Simulation summary

compound & space group & measured & theory & remark & theoretical band gap [eV] \\
\hline
EuH₂S₂ & P3̄m1 & - & r²SCAN+rVV10 & - & 0.30 \\
Tl₄OCl₂ & P4/mmm & - & HSE06 & - & 1.77 \\
CoKO₂ & Pca2₁ & - & r²SCAN+U & - & 1.91 \\
NaLi2Zn3P3 & R3m & - & HSE06 & - & 1.87 \\
Dy2CoTcO6 & P21/c & - & HSE06 & 4f levels left out & 0.87 \\
K₅RbS₃ & I4̄m2 & - & HSE06 & - & 3.26 \\
PtFe₂CaO₆ & Pbca & - & r2SCAN & - & 1.58 \\
CoCl₂ & Fd3̄m & CoCl2 (R-3m): optical gap = 3.35 eV (single crystal, charge-transfer absorption edge) & HSE06 & - & 3.84 \\
Ac₂SrS₄ & I4̄2d & - & DD-r²SCANH with spin-orbit coupling & - & 3.87 \\
V₂BiLaO₈ & I4̄m2 & - & HSE06 & - & 4.43 \\
Mn₂SmBaO₅ & P4/nmm & - & HSE06 & 4f levels left out & 1.34 \\
Fe₂CoO₄ & Imma & - & HSE06 & - & 2.05 \\
KLiN₆ & I4/mcm & - & PBEsol & - & 3.93 \\
RbCu4S3 & P4/mmm & - & r2SCAN & - & 0.00 \\
TiRbF₄ & P4/mmm & - & r²SCAN+rVV10 & - & 0.95 \\
CeNBr & P4/nmm & - & r2SCAN & - & 1.57 \\